| Compound | Space group | Theory | Remark | Total magnetic moment per atom [Bohr magnetons per atom] | lab value |
|---|---|---|---|---|---|
| TbAg2In | Fm-3m | PBE | 4f moments left out | 0.00 | - |
| IrAsTe | P213, #198 | r²SCAN+D4 | - | 0.00 | - |
| HfCo8 | I4/mmm, #139 | r2SCAN | - | 1.39 | - |
| KAuTe | Pmma, #51 | r²SCAN+rVV10 | - | 0.00 | - |
| HfMnP | Pnma, #62 | r2SCAN | - | 0.69 | saturation moment per atom = 0.6667 μB (orthorhombic TiNiSi-type, 2 K, magnetometry) |
| Cs4Na2Tl2Pb7 | C2, #5 | r2SCAN | - | 0.00 | - |
| TlFe2Se2 | I4/mmm | r2SCAN | - | 1.40 | - |
| Cs5Ni2Cl9 | C2/m, #12 | r²SCAN+U | - | 0.00 | - |